Computed values

[LDA] CdF₃In (Pm3̄m, cubic): enthalpy of formation = -2.01 eV/atom
[PET-OMat-S (machine-learned potential)] As₂Cu₂PbSr (P3̄m1, trigonal): softest optical mode frequency at q = 0 (negative if unstable) = 46.34 cm⁻¹
[OFR2] AgIn₂SnSr (I4mm, tetragonal): density of states within about 0.2 eV of the Fermi energy = 0.225 states/eV per atom
[HSE06] CCr₂GeLaSi (P4mm, tetragonal) (remark: doubtful: the cells may be in different spin or electronic states, so their differences needn't come from the stated change): maximum zone-centre phonon frequency ω_max of the modelled cell = 562.7 cm⁻¹
[r2SCAN] LaLiS₂ (R3m, rhombohedral): volume = 24.9 Å^3/atom
[PBEsol] N₃Sr₃Ta (Cmcm, orthorhombic): Debye temperature from elastic constants = 314.6 K
[r2SCAN] CoMo₃ (Immm, orthorhombic), +1% uniaxial strain along [001]: density of states within about 0.2 eV of the Fermi energy = 0.740 states/eV per atom, ⟨vF⟩ = 4.577 10⁵ m/s, spin polarisation of the electronic states near the Fermi level = 6.35 %, largest local spin magnetic moment μ_spin = 1.870 μ_B
[sX-LDA] Cl₂LiTl (Cmcm, orthorhombic), -1.5% biaxial strain in the (010) plane: theoretical electronic band gap = 3.67 eV
[HSE06] VW2NbSi4 (Pmm2): density of states within about 0.2 eV of the Fermi energy = 0.387 states/eV per atom
[MACE-MPA-0+D3(BJ) (machine-learned potential)] GaNbO₆Sr₂ (I4/m, tetragonal): softest optical mode frequency at q = 0 (negative if unstable) = -30.29 cm⁻¹
[HSE06] AlAs₂Ga₂P (P3m1, trigonal): elastic tensor component C13 = 37.50 GPa, elastic tensor component C33 = 162.6 GPa, elastic tensor component C44 = 43.52 GPa, Poisson's ratio (Voigt–Reuss–Hill average) = 0.242, empirical-model Hv = 7.456 GPa, speed of sound (longitudinal, polycrystalline) = 5.767 km/s
[r²SCAN+D3(BJ)] MgO₈P₂Sn (C2/m, monoclinic): conduction-band effective mass = 0.56 mₑ
[HSE06+BSE] α-PbO2-type SnO2 (Pbcn): BSE refractive index at 589 nm = 2.100; vs experimental value: SnO2 (rutile, P42/mnm): refractive index 2.006
[HSE06] AuPd₃ (Pmm2, orthorhombic) (remark: doubtful: it includes the strain energy of another functional's geometry): enthalpy of formation = -0.03 eV/atom
[r2SCAN] Ca₂CuPd₃ (R3̄m, rhombohedral), on the lattice of Ca2Pd3Ag: mean nearest-neighbour (NN) spacing = 2.875 Å, avg. NN distance at the Cu site (6 neighbors) = 2.720 Å
[PET-OMat-S (machine-learned potential)] TiCu (Cmmm): enthalpy of formation = -0.06 eV/atom; vs experimental value: TiCu (P4/nmm): formation enthalpy -22.2 kJ/mol (powder, calorimetry)
[PBEsol] InAl4As4Sb (I-4m2), on the lattice of GaAl4As4Sb (remark: without LO-TO splitting): highest Γ-point phonon frequency = 379 cm⁻¹
[evGW@r²SCAN] ordered Mg₀.₅Zn₀.₅S₀.₂₅Te₀.₇₅ (Pmm2, orthorhombic): theoretical electronic band gap = 2.76 eV
[PBEsol+DMFT] In₅Mg₃Ni₄ (P4̄3m, cubic): largest long-lived d-shell local moment in the paramagnetic state = 0.040 μ_B, maximum instantaneous local moment of a d shell = 0.912 μ_B, effective mass enhancement = 1.133
[r2SCAN] KNaC2 (Pmmn): volume = 19.9 Å^3/atom
[PBEsol] BaBr₆Ca₂ (P3̄1m, trigonal), +2.4% uniaxial strain along [0001], other dimensions held (remark: without LO-TO splitting): highest Γ-point phonon frequency = 207 cm⁻¹
[r2SCAN] ordered Mg₂.₅Cd₀.₅Pt₂Au (I4/mmm, tetragonal): theoretical electronic band gap = 0.00 eV
[HSE06] AgAl₃As₂Te₂ (P4̄m2, tetragonal): theoretical minimum direct band gap = 1.699 eV
[PBEsol] CoFeGaTi (F4̄3m, cubic): elastic tensor component C44 = 133.5 GPa, Poisson's ratio (Voigt–Reuss–Hill average) = 0.258, speed of sound (longitudinal, polycrystalline) = 6.816 km/s, transverse acoustic velocity vT in polycrystalline form = 3.891 km/s, Debye temperature from elastic constants = 566.1 K
[SevenNet-l3i5+D3(BJ) (machine-learned potential)] ordered Mg₀.₂₅Zn₀.₇₅F₂ (Immm, orthorhombic) (remark: without LO-TO splitting): highest Γ-point phonon frequency = 500 cm⁻¹
[PBEsol] Cu2YGaSe4 (I-42m): softest optical mode frequency at q = 0 (negative if unstable) = 32.57 cm⁻¹
[PBEsol] CuSScSe (P3m1, trigonal): hole effective mass (harmonic mean over directions) = 0.364 mₑ, Voigt–Reuss–Hill shear modulus = 31.12 GPa, Young's modulus (Voigt–Reuss–Hill average) = 83.44 GPa, elastic tensor component C11 = 138.5 GPa, elastic tensor component C12 = 65.21 GPa
[PBEsol] CsRbPdH2 (R3m): Debye temperature from elastic constants = 118.1 K
[PBEsol] Po₂Rb₃TaTe₂ (Fmm2, orthorhombic) (remark: doubtful): ε∞ (isotropic average) = 5.541, polarization-averaged long-wavelength refractive index = 2.354
[PBEsol] CNRu₂Ti₂ (Imm2, orthorhombic): bulk elastic modulus = 218 GPa
[PBEsol] CaZnC2N4 (R-3m), 1 + 1 superlattice: enthalpy of formation = -0.45 eV/atom
[LDA] LaLuNi6Cu4 (P6/mmm): density of states within about 0.4 eV of the Fermi energy = 0.764 states/eV per atom